diamond cubic Si, under an applied pressure of 3 GPa / DFT (PBE) / V/N 19.8 Å3/atom; vs measured: Si (Fd-3m) at ambient pressure: volume = 20.02 Å³/atom (diffraction)
Mo6Al7 intermetallic (R-3m), uniaxial strain ∥ [11-20]: +0.8% / EAM (force field) / V/N 16.3 Å3/atom
rutile HfO2 (P42/mnm) / GW (G0W0@LDA) / theoretical lowest direct band-gap energy E_dir 5.899 eV; vs measured: HfO2 (phase not stated): smallest direct gap = 5.9 eV
PtNi3GeSi3 (Pm), +0.8% biaxial strain in the (001) plane / DFT (PBE) / cell length a 5.382 Å / lattice constant b 3.483 Å / unit cell dimension c 5.783 Å / density 8.090 g/cm³ / ⟨d_NN⟩ 2.347 Å / shortest Si–X distance (X in the first shell) 2.338 Å
copper vanadium oxide (Cu2V2O7) (C2/m), [100], [010] shear strain component = +3.38% / DFT (PBE) / net spin moment 0.00 μB/atom
SiO2 (Fd-3m), uniaxial strain ∥ [001]: -2.4% / DFT (PBE) / V/N 17.3 Å3/atom; vs measured: unstrained SiO2 (Fd-3m): volume = 15.04 Å³/atom (diffraction)
copper indium scandium oxide (Cu2InScO4) (P-3m1) / DFT (PBE) / V/N 13.5 Å3/atom
Li2CdSnS4 (Pmn21), +1.2% biaxial strain in the (001) plane / r2SCAN meta-GGA / lowest optical-branch frequency at the BZ center (negative for an imaginary mode) 43.96 cm⁻¹ / mean high-frequency relative permittivity 4.558 / directionally averaged long-wavelength refractive index 2.135
RhCd2 intermetallic (P4/mmm), under biaxial strain of +1.6% in the (001) plane, other dimensions fixed / MACE-MPA-0 (machine-learned potential) / strain energy per atom 4.620 meV/atom / mean in-plane stress σ_∥ (positive = tensile) 2.031 GPa
PtPdNi2 (C2/m), +2% uniaxial strain along [100] / SevenNet-l3i5 (machine-learned potential) / strain energy per atom 3.522 meV/atom / uniaxial stress (tension positive) 4.125 GPa
ordered TaWSe2.5Te1.5 (P3m1) / DFT (PBE) / average DOS within approximately ±0.4 eV of the Fermi level 0.412 states/eV per atom
indium gallium oxide (InGaO3) (R32), (0001)-plane biaxial strain: +2% / HSE06@PBE / theoretical bandgap energy 2.94 eV; vs measured: unstrained InGaO3 (β-Ga2O3 type, C2/m): band gap = 3.3 eV (approximate)
Ta3SbO10 (Pm), uniaxial strain ∥ [100]: -1.6% / DFT (PBEsol) / cell length a 5.200 Å / lattice constant b 3.534 Å / unit cell dimension c 12.47 Å / density 5.977 g/cm³ / ⟨d_NN⟩ 1.881 Å / shortest O–X distance (X in the first shell) 1.823 Å
Na2CuSi2O6 (P21/c) / SevenNet-0 (machine-learned potential) / V/N 13.5 Å3/atom
cadmium mercury sulfide (Cd5HgS6) (P3m1) / PBE0@PBE / theoretical bandgap energy 2.26 eV
hexagonal BaZrSe3 / DFT (PBE) / formation enthalpy -1.62 eV/atom
InGaPAs (P3m1) / DFT (PBEsol) (remark: without LO-TO splitting) / highest phonon wavenumber at q = 0 (without LO–TO splitting) 337 cm⁻¹
MgAgAs-type LuNiSb, (111)-plane biaxial strain: +2.4% / MACE-MPA-0 (machine-learned potential) (remark: without LO-TO splitting) / highest phonon wavenumber at q = 0 (without LO–TO splitting) 186 cm⁻¹
HfSn3S7Se (P3m1) / PBE+D3(BJ) / effective mass of electrons 0.49 m_e
Cu2InAlSe4 (P-3m1) / LDA+U / theoretical bandgap energy 0.68 eV
Pb2ZrSnO6 (P4/mmm) / DFT (PBEsol) / theoretical bandgap energy 2.28 eV
6H-SiC, input structure in space group P63mc / non-SCC DFTB (tight binding) / V/N 10.5 Å3/atom; vs measured: volume = 10.36 Å³/atom (6-layer polytype, diffraction)
Bi5Sb3Te12 (Pm) / r2SCAN meta-GGA / density 6.696 g/cm³ / ⟨d_NN⟩ 2.933 Å / cell length a 12.28 Å / lattice constant b 4.334 Å / unit cell dimension c 13.71 Å / β (conventional cell) 90.01 °
praseodymium vanadium boride (Pr2VB2) (P42/mnm) / DFT (PBE) / cell length a 6.033 Å / unit cell dimension c 10.76 Å